Simulation summary

Q: What does HSE06 give for a neutral interstitial H atom in Sn3PS4F3 (R3, rhombohedral) (33 atoms per supercell)?
A: The theoretical largest energy gap near the Fermi level is 1.878 eV, the theoretical HOMO-LUMO gap is 0.518 eV, the net spin magnetization integrated over the cell is 1 μB and the highest spin magnetic moment among all atomic sites is 0.210 μB.

Q: What does HSE06 give for Zn substituting for B (site 2 of 2) in SrB4O7 (Pmn21) (1 in 16)?
A: The theoretical largest energy gap near the Fermi level is 6.444 eV, the theoretical HOMO-LUMO gap is 1.800 eV, the net spin magnetization integrated over the cell is 1 μB and the highest spin magnetic moment among all atomic sites is 0.364 μB.
As measured, undoped SrB4O7 (orthorhombic Pmn21) has an optical gap of 10.33 eV (optical absorption edge).

Q: What does r2SCAN give for Ti substituting for Ga (site 2 of 3) in InGa5Sb6 (P2) (1 in 10)?
A: The theoretical largest energy gap near the Fermi level is 0.343 eV and the theoretical HOMO-LUMO gap is 0.343 eV.

Task: estimate the HSE06 result for a neutral interstitial Cu atom in Pb6SnS7 (lead tin sulfide) (Immm, orthorhombic) (28 atoms per supercell).
Answer: theoretical largest energy gap near the Fermi level 0.587 eV and theoretical HOMO-LUMO gap 0.000 eV

Task: estimate the r2SCAN result for Mg2SiO4 (Fd-3m).
Answer: theoretical largest energy gap near the Fermi level 5.960 eV and theoretical HOMO-LUMO gap 5.960 eV
Experiment gives Mg2SiO4 (forsterite, Pnma) a band gap of 8.7 eV (300 K, normal-incidence specular reflectance).

Q: What does HSE06 give for Ge replacing Cd in wurtzite CdS (substitution level 1/18)?
A: The theoretical largest energy gap near the Fermi level is 1.423 eV and the theoretical HOMO-LUMO gap is 1.423 eV.
In the lab, undoped CdS (wurtzite, P63mc) shows a band gap of 2.5 eV.

Task: estimate the HSE06 result for the neutral S vacancy (site 2 of 4) in a sheet of Hf4ZrS8Te2 (30 atoms per supercell).
Answer: theoretical largest energy gap near the Fermi level 0.552 eV and theoretical HOMO-LUMO gap 0.552 eV

Task: estimate the HSE06 result for a neutral Cu-on-Ta antisite in KCu2TaSe4 (Pm) (32-atom cell).
Answer: theoretical largest energy gap near the Fermi level 1.884 eV and theoretical HOMO-LUMO gap 0.460 eV

Q: What does PBEsol give for P replacing Mg in wurtzite MgTe (P63mc, hexagonal) (substitution level 1/24) (remark: doubtful)?
A: The theoretical largest energy gap near the Fermi level is 0.595 eV.
Experiment gives undoped MgTe (β, wurtzite, P63mc) a band gap of 3.49 eV (direct).

Task: estimate the GW (G0W0@r²SCAN) result for KAgCdSe2 (potassium silver cadmium selenide) (P-1, triclinic).
Answer: theoretical largest energy gap near the Fermi level 2.817 eV and theoretical HOMO-LUMO gap 2.817 eV

Q: What does r2SCAN give for a neutral Li interstitial in Sc2CrSbO8 (Cmmm) (24-atom cell) (remark: doubtful)?
A: The theoretical largest energy gap near the Fermi level is 0.753 eV and the theoretical HOMO-LUMO gap is 0.000 eV.

Task: estimate the PBEsol result for Zr replacing Cu in alpha-CuGaO2 (dopant: Zr, 25%) (remark: doubtful: the moment doesn't fit the electron count, so bands are partly filled on this k-mesh).
Answer: theoretical largest energy gap near the Fermi level 0.524 eV and theoretical HOMO-LUMO gap 0.000 eV
Experiment gives undoped CuGaO2 (R-3m) a band gap of 2.55 eV (powder, optical absorption).

Q: What does LAK give for Ta replacing vanadium in Sr3V2O8 (strontium vanadium oxide) (R-3m, rhombohedral) (substitution level 1/4)?
A: The theoretical largest energy gap near the Fermi level is 4.209 eV and the theoretical HOMO-LUMO gap is 4.209 eV.
Measurements on undoped Sr3V2O8 (R-3m) find a band gap of 3.45 eV (powder, 295 K, UV-visible diffuse reflectance).

Q: What does r2SCAN give for Ge2As2Te5 (P-3m1, trigonal)?
A: The theoretical largest energy gap near the Fermi level is 0.309 eV and the theoretical HOMO-LUMO gap is 0.309 eV.

Task: estimate the HSE06 result for the neutral O vacancy (site 1 of 2) in CuAsO4 (C2/c, monoclinic) (36 atoms per supercell).
Answer: theoretical largest energy gap near the Fermi level 2.003 eV and theoretical HOMO-LUMO gap 2.003 eV

Task: estimate the HSE06 result for a neutral Sn-on-Ga antisite in ZnGa2SnO6 (zinc gallium tin oxide) (P-3m1, trigonal) (40 atoms per supercell).
Answer: theoretical largest energy gap near the Fermi level 0.992 eV and theoretical HOMO-LUMO gap 0.000 eV

Q: What does HSE06 give for Hf substituting for V in scheelite-type ScVO4 (I41/a) (1 in 10)?
A: The theoretical largest energy gap near the Fermi level is 3.399 eV, the theoretical HOMO-LUMO gap is 0.070 eV, the net spin magnetization integrated over the cell is 1 μB and the highest spin magnetic moment among all atomic sites is 0.135 μB.
When undoped ScVO4 (I41/amd) is measured, the optical gap is 3.49 eV (77 K, lowest band of the luminescence excitation spectrum).

Q: What does HSE06 give for S replacing O in CaCu3Sn4O12 (calcium copper tin oxide) (Im-3, cubic) (substitution level 1/24)?
A: The theoretical largest energy gap near the Fermi level is 2.489 eV, the theoretical HOMO-LUMO gap is 2.489 eV, the net spin magnetization integrated over the cell is 6 μB and the highest spin magnetic moment among all atomic sites is 0.760 μB.

Task: estimate the HSE06 result for the neutral Mg vacancy in MgCdZn2O4 (magnesium cadmium zinc oxide) (P2/m, monoclinic) (32 atoms per supercell) (remark: doubtful: the run may have ended in a false, metastable or unconverged electronic or spin state).
Answer: theoretical largest energy gap near the Fermi level 2.369 eV and theoretical HOMO-LUMO gap 0.000 eV

Task: estimate the r2SCAN result for Zn replacing Al (site 4 of 6) in Al3As2Sb (P1, triclinic) (substitution level 1/12).
Answer: theoretical largest energy gap near the Fermi level 1.037 eV and theoretical HOMO-LUMO gap 0.000 eV

Q: What does PBEsol give for O replacing Cl in cubic perovskite TlMnCl3 (Pm-3m, cubic) (substitution level 1/18)?
A: The theoretical largest energy gap near the Fermi level is 0.800 eV and the theoretical HOMO-LUMO gap is 0.800 eV.

Task: estimate the PBEsol result for a neutral Ir-on-Te antisite in IrAsTe (P213) (48-atom cell).
Answer: theoretical largest energy gap near the Fermi level 0.608 eV and theoretical HOMO-LUMO gap 0.000 eV

Task: estimate the DD-RSH-CAM result for Bi replacing Te in Cd3HgTe4 (cadmium mercury telluride) (I-42m, tetragonal) (substitution level 1/16) (remark: doubtful).
Answer: theoretical largest energy gap near the Fermi level 0.502 eV and net spin magnetization integrated over the cell 1 μB
Experiment gives Cd0.75Hg0.25Te (alloy, F-43m) an optical gap of 1.03 eV (film, electrodeposited, annealed at 300 C, optical absorption).

Q: What does r²SCAN+D3(BJ)-ATM give for the neutral N vacancy (site 3 of 4) in Sc7GaN8 (scandium gallium nitride) (C2/m, monoclinic) (32 atoms per supercell)?
A: The theoretical largest energy gap near the Fermi level is 0.589 eV and the theoretical HOMO-LUMO gap is 0.000 eV.